Simulation summary

Q: What does DFT-HSE06 give for monoclinic SrCaSe4 (C2/m)?
A: The density of states N(E) averaged over approximately EF ± 0.4 eV is 0.277 states/eV per atom.

Q: What does PET-MAD-S 1.6 (machine-learned potential) give for cubic Sr3WO6 (Fm-3m)?
A: The lowest zone-center optical phonon frequency (negative if imaginary) is -155.8 cm^-1.

In experiments on NdSBr (P21/c), the volume is 27.81 Å³/atom (diffraction).
Q: What does SevenNet-0 (machine-learned potential) give for NdSBr (P4/nmm)?
A: The volume is 25.0 Å3/atom.

Q: What does DFT-r2SCAN give for tetragonal AgZnPO4 (I-4) (remark: doubtful)?
A: The direction-averaged hole mass mh (harmonic mean) is 1.901 m₀.

Task: estimate the DFT-r2SCAN result for tetragonal K2TeO4 (I4/mmm) (remark: without LO-TO splitting).
Answer: ω_max(Γ) 738 cm^-1

Q: What does DFT-PBEsol give for monoclinic Co2Ni3Pd3 (P2/m) (-1% [010] uniaxial strain)?
A: The a is 4.418 Å, the lattice constant b is 2.587 Å, the lattice parameter c is 8.616 Å, the theoretical density is 10.56 g/cc, the avg. NN distance rNN is 2.515 Å and the shortest center-to-vertex distance in the Ni coordination polyhedron is 2.482 Å.

Q: What does DFT-r2SCAN give for orthorhombic Pt8GaGe2 (Immm)?
A: The theoretical density is 17.33 g/cc, the avg. NN distance rNN is 2.542 Å, the a is 3.967 Å, the lattice constant b is 7.216 Å, the lattice parameter c is 11.88 Å and the average first-shell bond length around the Pt site is 2.800 Å.

Task: estimate the BEEF-vdW result for hexagonal SiSe (P63mc).
Answer: volume 27.7 Å3/atom

Task: estimate the DFT (LDA) result for A15 Nb3Si (Pm-3n) (+0.8% uniaxial strain along [001]).
Answer: density of states N(E) averaged over approximately EF ± 0.2 eV 1.350 states/eV per atom

In the lab, Co2P2O7 (C2/m) shows a volume of 11.36 Å³/atom (298 K, diffraction).
Task: estimate the DFT-PBEsol result for monoclinic Co2P2O7 (C2/m).
Answer: volume 10.6 Å3/atom

Task: estimate the DFT-HSE06 result for orthorhombic Y2ScInN4 (Cmmm).
Answer: volume 13.3 Å3/atom

Task: estimate the mTASK result for monoclinic Al2Se3S2 (Cm).
Answer: theoretical Eg (direct) 3.020 eV